Computed values

LAK run on ordered Ta0.25Nb0.75 in Fm-3m, #225 finished: calculated band gap = 0.00 eV
PBE0 run on zinc blende BP, -1.5% biaxial strain parallel to (111) finished: calculated band gap = 2.82 eV; vs observed: unstrained BP (F-43m): band gap = 2.0 eV (300 K)
r²SCAN+D3(BJ) run on chalcopyrite CuAlS2 finished: calculated band gap = 2.26 eV; vs observed: band gap = 3.49 eV (chalcopyrite)
LDA (VWN) run on Ga-I, shear strain of +1.8% between the [010] and [001] directions finished: calculated band gap = 0.00 eV; vs observed: unstrained Ga (Cmce): band gap = 0 eV (a metal, no gap)
PBE0 run on chalcopyrite CuInTe2 finished: calculated band gap = 1.35 eV; vs observed: band gap = 0.95 eV (chalcopyrite, 298 K)
MS2 run on Mg2ZnO3 in I4/mmm, #139, +1.5% biaxial strain parallel to (001) finished: calculated band gap = 2.55 eV
mBJ run on ZnGeN2 in R-3m, #166, -3.6% biaxial strain parallel to (0001), zero out-of-plane strain finished: calculated band gap = 2.75 eV; vs observed: unstrained ZnGeN2 (beta-NaFeO2-type orthorhombic, Pna21): band gap = 3.4 eV (powder, UV-vis diffuse reflectance)
r2SCAN run on TiP-type ZrAs in P63/mmc, +2% biaxial strain in the (0001) plane, other dimensions held finished: calculated band gap = 0.00 eV; vs observed: unstrained ZrAs (P63/mmc): band gap = 0 eV (metallic, no gap)